Computed values

Fe15Ti16Li (space group Fm-3m), dilute Li impurity
functional: r2SCAN
dopant solution energy: 0.76 eV
E_sol(dopant) at the solubility limit: 0.76 eV
change in supercell volume induced by a single dopant atom: 2.1 Å^3
dopant–vacancy binding energy: -0.45 eV

Mo2Hf3N3 (space group I4/mmm)
functional: r2SCAN
magnetization M: 0.0 μB per atom

Ge3Te2S (space group P3m1)
functional: the study of doping limits (r2SCAN+rVV10, against HSE06's band edges)
n-type doping limit below the conduction band minimum: 0.78 eV

Be3Co (space group P4/mmm), (111) surface plane
functional: r2SCAN
specific surface energy: 2.2 J m-2

Sr3CaTi4O12 (space group Pm), (010) surface
functional: r2SCAN
specific surface energy: 1.2 J m-2

orthorhombic ZnGeN2
functional: r2SCAN+rVV10
computed band gap Eg: 2.3 eV
expt.: band gap = 3.42 eV (powder)

Ta4C3N (space group Pm-3m), (100) surface plane
functional: RPBE
nitrogen adsorption energy calculated with the RPBE functional: -0.06 eV

TaHf4N4 (space group I4/m), (001) surface plane
functional: the study of adsorption in BEEF-vdW (on RPBE's structures)
BEEF-vdW ensemble uncertainty in the O adsorption energy: 0.43 eV

NiLa (space group Cmcm), (010) surface plane, no spin
functional: r2SCAN
specific surface energy: 0.6 J m-2

UMgSr2O6 (space group P2_1/c)
functional: r2SCAN
clamped-ion permittivity ε∞ computed with the r2SCAN functional: 3.85

MoSc2O6 (space group P4_2/mnm)
functional: r2SCAN+U, without spin-orbit coupling, averaged at 300 K, over all directions
direction-averaged hole mass: 2.15 m0

Ta7S12 (space group P-31m)
functional: r2SCAN+rVV10
exfoliation energy per unit area: 27.07 meV/Å^2

NiMg3O4 (space group R-3m)
functional: r2SCAN+U
shear modulus: 128 GPa
Young's modulus: 310 GPa

InScSe3 (space group Cmc2_1)
functional: r2SCAN
ΔEf: -1.3 eV/atom

Ti5Ta (space group P-62m), (10-10) surface
functional: r2SCAN
Ead (intact CH4, r2SCAN): -0.20 eV

Co12Sc2P7 (space group P-6), (10-10) surface plane
functional: r2SCAN
remark: on the CoP side of (10−10), with the saddle 0.44 eV below the gas
r²SCAN barrier height Eb for dissociative chemisorption of gaseous NH3: 0.00 eV

CuIn3Se5 (space group P1)
functional: r2SCAN
magnetization M: 0.0 μB per atom

Cu4ZrTe4 (space group I-42m)
functional: r2SCAN+rVV10
shear modulus: 29 GPa
Young's modulus: 76 GPa

zircon-type HfSiO4
functional: evGW0 from r2SCAN
minimum direct band gap (evGW0): 8.96 eV

RhIn7Sc8F48 (space group R-3)
functional: r2SCAN
V/N: 15 Å3/atom

Ni36Zn3CuO40 (space group P-1)
functional: r2SCANh
remark: the magnetic order is undecided
magnetization M: 0.1 μB per atom

HfTiN2 (space group P4/mmm)
functional: r2SCAN
elongation of the Wulff shape: 1.05
equilibrium morphology flatness: 1
area fraction of the dominant facet family in the Wulff shape: 67 %
area-weighted mean surface energy from the Wulff construction: 1.58 J m-2
E_form (5 nm NP): -1.728 eV/atom
equilibrium crystal shape (ECS) sphericity Ψ: 0.81

Zn12Ge5O24S (space group P1), (1-10) surface plane
functional: r2SCAN
specific surface energy: 0.9 J m-2

Ga4LaSr (space group P6/mmm)
functional: revTPSS
V/N: 24 Å3/atom

pyrite-type ZnSe2
functional: PBEsol
ΔEf: -0.3 eV/atom

ZrAgBe (space group Cmcm)
functional: r2SCAN
computed band gap Eg: 0.0 eV

GaCdSbS (space group R3m), (01-18) surface plane
functional: r2SCAN+rVV10
specific surface energy: 0.6 J m-2

CoNi7Si8 (space group P-1), dilute In solute
functional: r2SCAN
In solution energy E_sol: 1.00 eV
In dissolution enthalpy under solute-saturated conditions: 1.00 eV
misfit volume of In: 8.6 Å^3

Fe7Mn6 (space group R-3m), (0001) surface plane
functional: r2SCAN
F adsorption energy (r2SCAN): -1.717 eV

Al2Fe3Ge4 (space group Cmcm)
functional: r2SCAN
V/N: 14 Å3/atom

Nb5Mo (space group C2/m), (310) surface
functional: r2SCAN
specific surface energy: 2.5 J m-2

MnFeB (space group Fmmm), (101) surface
functional: r2SCAN
vacuum work function: 3.9 eV